Simulation summary

With HSE06 hybrid DFT, we obtain for KScO2 (P63/mmc) (at 10 GPa) an elastic constant C33 of 269.0 GPa, an elastic constant C44 of 63.53 GPa, a Poisson's ratio (Hill average) of 0.268, a longitudinal speed of sound in a polycrystal of 8.265 km/s, a transverse speed of sound in a polycrystal of 4.655 km/s and an elastic Debye temperature of 660.9 K.
With DFT-LDA, we obtain for Pt5SSe4Te5 (P3m1, No. 156) a density of states within about 0.4 eV of the Fermi level of 0.389 states/eV per atom.
With DFT (PBEsol), we obtain for NiCu6Zn (P4/mmm, No. 123) (+0.75% biaxial strain in the (001) plane) a density of states within about 0.2 eV of the Fermi level of 0.354 states/eV per atom, an energy relative to the unstrained cell of 0.301 meV/atom and a mean in-plane stress, positive in tension of 0.864 GPa.
With DFT (PBEsol), we obtain for MnAuNiAl (Pmmm, No. 47) (remark: not the ground state; without LO-TO splitting) a top optical phonon of 324 cm-1.
With PET-OMAD-S+D3(BJ) (machine-learned potential), we obtain for Sb4Se2S3 (C2/c, No. 15) an energy of formation of -0.13 eV/atom.
With HSE06 hybrid DFT, we obtain for AgNi2SbTe4 (I-42m, No. 121) (remark: doubtful: it relaxed to a cell whose proportions differ from the given one's by over 8%) a density of states within about 0.2 eV of the Fermi level of 0.550 states/eV per atom.
Calculations on C18H10S4 (P-1, No. 2) with DD-RSH-CAM yield a calculated band gap of 1.96 eV.
Calculations on Co2Pt (Cmcm, No. 63) (-3.6% uniaxial strain along [100]) with DFT (PBEsol) yield a lattice constant a of 7.572 Å, a lattice constant b of 4.525 Å, a lattice constant c of 4.189 Å, a density of 14.48 g/cm³, a mean distance to the nearest neighbour of 2.502 Å and a shortest distance from Co to its first shell of neighbours of 2.502 Å.
Measurements on WO3 (P6/mmm) find a band gap of 2.81 eV (nanostructure, UV-vis diffuse reflectance). With r2SCAN meta-GGA, we obtain for hexagonal WO3 (P6/mmm) (+2.25% shear strain between [1-100] and [0001]) a calculated band gap of 0.94 eV.
With MACE-MPA-0 (machine-learned potential), we obtain for CrPt2Sn (Fm-3m) (remark: not the ground state) a volume of 17.2 Å³/atom.
Calculations on Pb5SSe4 (C2/m, No. 12) (+2% biaxial strain in the (001) plane) with HSE06 hybrid DFT yield a longest distance from S to its first shell of neighbours of 3.058 Å and a strain normal to the (001) plane of -1.369 %.
With PET-OMat-S (machine-learned potential), we obtain for Co4Pd (I4/mmm, No. 139) a lowest optical phonon at the zone centre (negative if imaginary) of 107.4 cm⁻¹.
Calculations on C8H16N2O8S2 (P-1, No. 2) (-1% uniaxial strain along [001]) with HISS yield a calculated smallest direct gap of 5.464 eV.
With rev-vdW-DF2, we obtain for SnGeSTe (Pm, No. 6) (-1.5% uniaxial strain along [010]) a calculated smallest direct gap of 0.657 eV.
With SevenNet-0 (machine-learned potential), we obtain for a sheet of PbFI (+2% uniaxial strain in its plane, at right angles to a shortest lattice vector, other dimensions held) an energy relative to the unstrained cell of 1.373 meV/atom and a uniaxial stress, positive in tension of 0.708 N/m.
With SCAN+rVV10, we obtain for Cd2V3O8 (C2/m, No. 12) a calculated band gap of 0.53 eV.
Calculations on SrY2S3 (P-3m1, No. 164) (started as P-3m1 (form 1)) with HSEsol yield a density of states within about 0.4 eV of the Fermi level of 0.293 states/eV per atom.
With MGGAC, we obtain for Zr3Ir2Cu (Cmmm) (-3% uniaxial strain along [001]) a density of states within about 0.2 eV of the Fermi level of 0.642 states/eV per atom.
Calculations on CoCu3 (Pm-3m, No. 221) (spins tetrahedral) with HSE06 hybrid DFT yield a largest spin moment on one atom of 1.942 μB.
Calculations on Fe5Ni6Al (Immm, No. 71) (+1.5% uniaxial strain along [001]) with DFT (PBEsol) yield a density of states within about 0.4 eV of the Fermi level of 0.797 states/eV per atom, a spin polarisation near the Fermi level of -34.95 %, a largest spin moment on one atom of 2.664 μB, an energy relative to the unstrained cell of 0.956 meV/atom and a uniaxial stress, positive in tension of 2.017 GPa.
Calculations on In3BP2Sb2 (Pm, No. 6) with HSE06 hybrid DFT yield a density of states within about 0.2 eV of the Fermi level of 0.281 states/eV per atom.
Calculations on TiIn (P4/mmm, No. 123) with DFT (PBEsol) yield a density of states within about 0.2 eV of the Fermi level of 1.269 states/eV per atom and a mean Fermi velocity of 2.753 10⁵ m/s.
Calculations on InAl2As2Sb (Cm, No. 8) with AFQMC yield a cohesive energy of 3.510 eV/atom.
When AgAlS2 (P3m1) is measured, the volume is 18.14 Å³/atom (diffraction). With DFT-LDA, we obtain for AgAlS2 (P3m1, No. 156) a volume of 17.5 Å³/atom.